B-Ta₂O₅, at 9 GPa by r²SCAN => computed band gap 3.85 eV [measured: Ta2O5 (phase not stated) at ambient pressure: band gap 4.0 eV (approximate)]
InAlN₂ (indium aluminum nitride) (I-42d, tetragonal), -1.5% uniaxial strain along [001] by vdW-DF-cx => computed band gap 1.43 eV [measured: Al0.5In0.5N (alloy, wurtzite, P63mc): optical gap 2.56 eV (film, sputtered on sapphire, degenerate n-type 10^20-10^21 cm-3, Burstein-Moss shifted)]
LiHf₂Ti intermetallic (P4/mmm, tetragonal) by TASK => computed band gap 0.00 eV
C1 Ge3 Pb1 Si3 (Amm2, orthorhombic), +2.25% biaxial strain in the (010) plane by GGA-PBEsol => computed band gap 0.00 eV
2H-SnS2 (P-3m1), +2.25% shear strain between [0001] and [11-20] by LMBJ => computed band gap 2.43 eV [measured: unstrained SnS2 (P-3m1): band gap 2.17 eV]
NaLaHfO₄ (sodium lanthanum hafnium oxide) (P4/nmm, tetragonal) by DD-r²SCANH => computed band gap 6.09 eV
In₃AlP₄ (indium aluminum phosphide) (Pm, monoclinic) by r²SCAN => computed band gap 1.61 eV [measured: In3AlP4 (alloy, P63mc): band gap 2.05 eV (nanostructure, 300 K, cathodoluminescence)]
SrMg2Ti2O7 (Imm2), -3% uniaxial strain along [100], other dimensions held by RS-DDH => computed band gap 4.32 eV
CuAgGa2Br8 (C2), at 4.5 GPa by HSE => computed band gap 3.46 eV
Cs2AlF5 (P4/mmm) by GGA-PBEsol => computed band gap 6.02 eV
Rb2NaInI4 (P2/m), -0.75% biaxial strain in the (100) plane by HSE => computed band gap 3.46 eV
ScZr2PdCu2Al3 (Amm2) by HSEsol => computed band gap 0.00 eV
NbMo₃S₈ (niobium molybdenum sulfide) (R3m, rhombohedral) by HSE06+D3(BJ) => computed band gap 0.00 eV
In3 P2 Sb1 (Cm, monoclinic) by r²SCAN+SOC (remark: doubtful: so small a gap may close between the k-points) => computed band gap 0.02 eV
Lu₂Zr₂Ag intermetallic (I4/mmm, tetragonal) by HSE03 => computed band gap 0.00 eV
MgZnO₂ (magnesium zinc oxide) (R3m, rhombohedral), at 2.5 GPa by LAK => computed band gap 2.42 eV [measured: Mg0.5Zn0.5O (alloy): band gap 4.5 eV (film, metastable solid solution)]
MnCo3Al2 (P4/mmm) by DFT-LDA => computed band gap 0.00 eV
Mg3HgTe4 (P-43m), at 4 GPa by HSE => computed band gap 2.14 eV
SnGe4C (I-4m2), +1.5% biaxial strain in the (001) plane by r²SCAN => computed band gap 0.00 eV
C2 Cu1 N2 S2 (P-1, triclinic) by rVV10+SOC => computed band gap 0.39 eV [measured: band gap 1.3 eV (triclinic chain structure, powder, diffuse reflectance)]
Al2 Na2 O1 Se3 (C2, monoclinic) by r²SCAN => computed band gap 2.81 eV
MgPt₅ intermetallic (Cmmm, orthorhombic), -0.75% uniaxial strain along [100] by HISS => computed band gap 0.00 eV
RhPdCuAl intermetallic (F-43m, cubic), +1% biaxial strain in the (111) plane by r²SCAN => computed band gap 0.00 eV
TiZrS3Se (Cm), on the lattice of HfZrS3Se by rVV10 => computed band gap 0.44 eV
MnNiPdO₆ (manganese nickel palladium oxide) (P312, trigonal) by rVV10 => computed band gap 0.43 eV
Ru4NiPd3P4 (P-43m) by DFT-LDA => computed band gap 0.00 eV
La₄Sc₂O₉ (lanthanum scandium oxide) (P3m1, trigonal), on the lattice of La4Y2O9 by HSE => computed band gap 4.57 eV
Mg2Sn2P3As (C2), +2.25% biaxial strain in the (001) plane by HSE => computed band gap 1.66 eV
Al2BAs3 (I-4m2), -0.75% biaxial strain in the (001) plane by GGA-PBEsol => computed band gap 0.69 eV
Ge1 Sc2 Si1 (Amm2, orthorhombic), +2.25% shear strain between [010] and [001] by HSE => computed band gap 0.00 eV
β-Ge₃N₄ by rMGGAC => computed band gap 3.12 eV
c-Na₃SbS₄ by HSE => computed band gap 3.21 eV